Calculated properties

phonons alone in r2SCAN, at 300 K run on LuCuAl (P-62m) finished: electron MFP at 300 K from r²SCAN = 6.6 nm
DFT-r2SCAN run on BaMgSbH (P4/nmm) finished: energy relative to competing phases = 22 meV per atom
r2SCAN+rVV10 run on Tl2Cu2ThTe4 (C2/m) finished: volume = 30 A^3/atom
DFT-r2SCAN run on HfBCl (P-3m1) finished: volume = 16 A^3/atom
PBEsol against the same mixture run on CaNiH3 (Pm-3m), compare: mixture finished: ΔE vs. competing-phase mixture (PBEsol) = -44 meV per atom
DFT-r2SCAN run on BSeBr (Pnma) finished: net magnetic moment μ = 0.0 Bohr magnetons per atom
rev-vdW-DF2 run on NaAsS2 (Cc) finished: net magnetic moment μ = 0.0 Bohr magnetons per atom
DFT-r2SCAN run on Rb2ZnGeO4 (Cmc21) finished: E_form = -1.8 eV atom⁻¹
r2SCAN with spin-orbit coupling run on PbHfO3 (Ima2) finished: energy gap from the r2SCAN meta-GGA with spin-orbit interaction = 3.01 eV [experiment: PbHfO3 (perovskite, Pbam): band gap = 3.4 eV (optical measurement)]
DFT-r2SCAN run on Ba2CaGa (Cmcm) finished: volume = 46 A^3/atom
DFT-HSE06 run on SrPb(BO3)2 (R-3) finished: calculated smallest valence-to-conduction band separation at the same k-point = 4.27 eV
r2SCAN+rVV10 run on K2TlAsS3 (Cm) finished: crystallographic density Dx = 3.98 g cm⁻³, energy relative to competing phases = 23 meV per atom, atomisation energy per atom = 3.22 eV atom⁻¹